formula  symmetry  case  functional  remark  result  observed
cubic perovskite KFeF3  -  -  WC  -  density of states within about 0.4 eV of the Fermi level 0.658 states/eV per atom; spin polarisation near the Fermi level -100 %; largest spin moment on one atom 3.639 μB  ordered moment 4.42 μB (for Fe)
Mg4PtCu  I422  point defect Va_Cu[0], 48 atoms per supercell  HSE06  -  density of states within about 0.4 eV of the Fermi level 0.339 states/eV per atom  -
Mg3Ga  Pmmn  -  r2SCAN+D3(BJ)-ATM  doubtful  density of states within about 0.4 eV of the Fermi level 0.359 states/eV per atom  -
ordered Mg0.75Zn0.25Cu2  Cm  point defect Zn_Cu[0] (site 2 of 6), 36 atoms per supercell  HSE06  -  density of states within about 0.4 eV of the Fermi level 0.300 states/eV per atom  -
AgAuNi6In2  Cm  -  PBEsol  -  density of states within about 0.4 eV of the Fermi level 1.060 states/eV per atom; energy of mixing from AgNi3In and AuNi3In in the P-1 structure -3.292 meV/atom  -
Ti2RuAl3  P6_3/mmc  point defect H_i[0], 36 atoms per supercell  LDA  -  density of states within about 0.4 eV of the Fermi level 0.935 states/eV per atom  -
Ti6CSb2  P-62m  point defect Sb_i[0], 27 atoms per supercell  HSE06  -  density of states within about 0.4 eV of the Fermi level 0.462 states/eV per atom  -
Hf3Ti2C2N3  R-3m  point defect Ti_Hf[0] (next to 6 N), 40 atoms per supercell  PBEsol  -  density of states within about 0.4 eV of the Fermi level 0.305 states/eV per atom  -
Au3Ag7Sn  P3m1  -  optB88-vdW  -  density of states within about 0.4 eV of the Fermi level 0.290 states/eV per atom  -
Sr2CaPt7Si2  C2/m  Ba substituting for Sr, 1 in 6  HSE06  -  density of states within about 0.4 eV of the Fermi level 0.284 states/eV per atom  -
Hf2Zr3Se7Te3  P1  point defect As_Se (site 4 of 7), sublattice concentration 1/14  GAM  -  density of states within about 0.4 eV of the Fermi level 0.193 states/eV per atom  -
Sc2ZrNi4Si4  Immm  Ga substituting for Si (6-fold site), 1 in 16  vdW-DF3-opt2  -  density of states within about 0.4 eV of the Fermi level 0.543 states/eV per atom  -
A15 V3Au  -  point defect Ti_Au, sublattice concentration 1/8  MS-PBEl  -  density of states within about 0.4 eV of the Fermi level 1.228 states/eV per atom  -
Ni3Al  P63/mmc  -  LDA  -  density of states within about 0.4 eV of the Fermi level 1.078 states/eV per atom; spin polarisation near the Fermi level -10.46 %; largest spin moment on one atom 0.115 μB  Ni3Al (cubic Cu3Au type (L1_2), Pm-3m): ordered moment 0.075 μB (for Ni, magnetisation)
CaF2-type PtAl2  -  point defect Co_Al, sublattice concentration 1/16  r2SCAN  -  density of states within about 0.4 eV of the Fermi level 0.409 states/eV per atom; spin polarisation near the Fermi level -7.36 %; net spin moment of the cell 1.86 μB; largest spin moment on one atom 2.035 μB  -
LaYAuZn  F-43m  point defect La_Au[0], 32 atoms per supercell  optPBE-vdW  -  density of states within about 0.4 eV of the Fermi level 1.012 states/eV per atom  -
SrCu3Ge2  P6_3/mmc  point defect Sr_i[0], 36 atoms per supercell  SOGGA  -  density of states within about 0.4 eV of the Fermi level 0.383 states/eV per atom  -
WMo2VSe8  Pmm2  -  optB88-vdW  -  density of states within about 0.4 eV of the Fermi level 0.377 states/eV per atom  -
Co6GaAl5  Cmmm  -  PBEsol  doubtful: the average over energy may be far from the value at the Fermi level itself, and can even change the other way  density of states within about 0.4 eV of the Fermi level 0.521 states/eV per atom  -
MgScCu2  Fm-3m  point defect Sn_Mg, sublattice concentration 1/8  WC  -  density of states within about 0.4 eV of the Fermi level 0.578 states/eV per atom  -
Ta5B2P  Fmmm  point defect Co_Ta (4-fold site), sublattice concentration 1/20  HSE06  -  density of states within about 0.4 eV of the Fermi level 0.211 states/eV per atom; spin polarisation near the Fermi level 4.30 %; net spin moment of the cell 1.143 μB; largest spin moment on one atom 1.422 μB  -
PdNi2S4  I4_1/amd  point defect Va_Ni[0], 28 atoms per supercell  r2SCAN  -  density of states within about 0.4 eV of the Fermi level 0.535 states/eV per atom  -
CaLa4Te5  I4/m  point defect I_Te (next to 1 Ca and 5 La), sublattice concentration 1/15  HSE06  -  density of states within about 0.4 eV of the Fermi level 0.486 states/eV per atom  -
Ca2Rh4NiB4  Fmmm  point defect Co_Rh (site 1 of 2), sublattice concentration 1/12  r2SCAN  doubtful: the average over energy may be far from the value at the Fermi level itself, and can even change the other way  density of states within about 0.4 eV of the Fermi level 0.189 states/eV per atom  -
NbMo5  C2/m  neutral Mo vacancy (site 3 of 3), 36-atom cell  PBEsol  -  density of states within about 0.4 eV of the Fermi level 0.676 states/eV per atom  -
ordered Hf0.5Ti0.5Ni2  F-43m  -  PBEsol  -  density of states within about 0.4 eV of the Fermi level 1.133 states/eV per atom  -
Mg3Y2CuAu  Amm2  -  rMS-RPBEl  -  density of states within about 0.4 eV of the Fermi level 0.645 states/eV per atom; energy of mixing from Mg3Y2Cu2 and Mg3Y2Au2 in the Cmmm structure -6.238 meV/atom  -
HfZr2TiN4  P3m1  -  rMS-RPBEl  -  density of states within about 0.4 eV of the Fermi level 0.283 states/eV per atom  -
RuCoGaGe  F-43m  -  HSE03  -  density of states within about 0.4 eV of the Fermi level 0.328 states/eV per atom  -
Pt6Pd2Cu  P-6m2  Ga substituting for Pt (next to 3 Cu and 9 Pt), 16.7% Ga  MS-B86bl  -  density of states within about 0.4 eV of the Fermi level 1.044 states/eV per atom  -
BaAuIn3  I4mm  point defect Va_In[0] (4-fold site), 25 atoms per supercell  PBEsol  -  density of states within about 0.4 eV of the Fermi level 0.457 states/eV per atom  -
La2Ni2GeAs  P-6m2  point defect Si_Ge, sublattice concentration 1/4  r2SCAN  -  density of states within about 0.4 eV of the Fermi level 0.653 states/eV per atom  -